{"formula": "CrPS4", "sg": "C2/m", "case": "spins ferromagnetic", "xc": "rev-vdW-DF2", "formation energy [eV/atom]": -0.53}
{"formula": "Ag5CuSn2", "sg": "Pmm2", "xc": "r²SCAN", "formation energy [eV/atom]": 0.06}
{"formula": "Hf3Si5C8", "sg": "P-4", "xc": "r²SCAN", "formation energy [eV/atom]": -0.20}
{"formula": "ordered CsHf₀.₅Zr₀.₅Br₃", "sg": "P3̄m1, no. 164", "xc": "PET-OMat-S (machine-learned potential)", "formation energy [eV/atom]": -1.47}
{"formula": "Ir₂Pd₂AlAs", "sg": "P4mm, no. 99", "xc": "PBE", "formation energy [eV/atom]": -0.34}
{"formula": "Zr₂NSe", "sg": "R3̄m, no. 166", "xc": "r²SCAN", "remark": "doubtful: it includes the strain energy of another functional's geometry", "formation energy [eV/atom]": -1.62}
{"formula": "Sr₂LaFeO₆", "sg": "R3̄, no. 148", "xc": "PBE", "formation energy [eV/atom]": -2.39}
{"formula": "Al₃P₂As", "sg": "P3m1, no. 156", "xc": "PBE", "formation energy [eV/atom]": -0.58}
{"formula": "Ba₂TiNbSe₆", "sg": "P3̄m1, no. 164", "xc": "PBE", "formation energy [eV/atom]": -1.44}
{"formula": "RuGa₃", "sg": "P4₂/mnm, no. 136", "xc": "PBEsol", "formation energy [eV/atom]": -0.40}
{"formula": "ordered Ge₀.₇₅Sn₀.₂₅", "sg": "P6₃mc, no. 186", "xc": "PET-OMat-S (machine-learned potential)", "formation energy [eV/atom]": 0.05}
{"formula": "beta-HGaO2", "sg": "Pmn21", "experiment": "HGaO2 (Pnma): formation enthalpy -705.1 kJ/mol (powder, from solubility measurements and heat-capacity entropy)", "xc": "MACE-MPA-0 (machine-learned potential)", "formation energy [eV/atom]": -1.71}
{"formula": "HfNbO4", "sg": "P-4m2", "xc": "PBE", "formation energy [eV/atom]": -2.87}
{"formula": "PdIn", "sg": "Pm-3m", "experiment": "formation enthalpy -122.8 kJ/mol, or -0.6364 eV/atom (powder, 320 K, liquid-tin solution calorimetry)", "xc": "PBE", "formation energy [eV/atom]": -0.49}
{"formula": "rutile ruthenium(IV) oxide", "experiment": "formation enthalpy -72.8 kcal/mol (298 K)", "xc": "PBEsol", "formation energy [eV/atom]": -1.11}
{"formula": "ZnSnO₂", "sg": "P4/nmm, no. 129", "xc": "LDA", "formation energy [eV/atom]": -1.40}
{"formula": "Zr₃Al", "sg": "Pm3̄n, no. 223", "xc": "rVV10", "formation energy [eV/atom]": -0.23}
{"formula": "Ni4MnCu3", "sg": "I4/mmm", "xc": "SevenNet-0 (machine-learned potential)", "formation energy [eV/atom]": -0.01}
{"formula": "MgMnSc₄Se₈", "sg": "F4̄3m, no. 216", "xc": "PET-OMat-S (machine-learned potential)", "formation energy [eV/atom]": -1.46}
{"formula": "Sr2Fe2As3", "sg": "C2/m", "xc": "PBE", "formation energy [eV/atom]": -0.60}
{"formula": "AuPb₂Sn₂", "sg": "Ccc2, no. 37", "xc": "LAK", "remark": "doubtful: it includes the strain energy of another functional's geometry", "formation energy [eV/atom]": 0.12}
{"formula": "Cu₂ZnZrSe₄", "sg": "I4̄2m, no. 121", "xc": "SCAN", "remark": "doubtful: it includes the strain energy of another functional's geometry", "formation energy [eV/atom]": -0.72}
{"formula": "NaCs3H4", "sg": "Pmmm", "xc": "r²SCAN", "formation energy [eV/atom]": -0.19}
{"formula": "SnCd₂Se₃", "sg": "I4/mmm, no. 139", "xc": "r²SCAN", "remark": "doubtful: it includes the strain energy of another functional's geometry", "formation energy [eV/atom]": -0.55}